Calculated properties

According to vdW-DF-cx, Hg5Mg2STe6 in Cm (remark: doubtful: the gap is so narrow that the bands may be crossed or inverted) has a calculated smallest direct gap of 0.134 eV.
According to PBEsol+U, CmCl3 in P63/m (+3.6% shear, axes [11-20] and [1-100]) has a largest spin moment on one atom of 6.767 μB, an energy relative to the unstrained cell of 1.728 meV/atom and a shear stress of 0.632 GPa.
At the HSE06 level, MgCdHgS3 in C222 shows a density of 4.860 g/cm³, a mean distance to the nearest neighbour of 2.488 Å, a lattice constant a of 5.841 Å, a lattice constant b of 17.41 Å and a lattice constant c of 5.826 Å.
According to PET-OMat-S (machine-learned potential), AlCo2Ge in Fm-3m has a lowest optical phonon at the zone centre (negative if imaginary) of 185.8 cm⁻¹.
According to MACE-MPA-0 (machine-learned potential), Ga8SeTe3 in Amm2 (remark: without LO-TO splitting) has a top optical phonon of 128 cm⁻¹.
According to vdW-DF-cx, AlIr6Zr in P4/mmm (-2% strain applied along the [001] axis) has a density of states within about 0.2 eV of the Fermi level of 0.816 states/eV per atom.
At the r²SCAN level, As2Te3 in R-3c shows a density of states within about 0.2 eV of the Fermi level of 0.118 states/eV per atom.
At the r²SCAN level, CSn in R3m shows a hole mass (harmonic mean over directions) of 0.206 m_e.
At the r²SCAN level, Bi2CdO6 in P-31m (at p = 7.5 GPa) shows a volume of 13.3 Å³ per atom. Measurements on Bi2CdO6 (P321) at ambient pressure find a volume of 13.93 Å³/atom (diffraction).
According to SevenNet-l3i5 (machine-learned potential), Ca4SnGeS6 in C2/m has an energy of formation of -1.49 eV per atom.
At the mBEEF level, Pb5SSe3Te in I4mm (remark: doubtful: it includes the strain energy of another functional's geometry) shows an energy of formation of -0.49 eV per atom.
At the GGA-PBEsol level, CaMn2O5 in Pmmn (+2% strain applied along the [001] axis) shows a net moment of 0.00 μB per atom.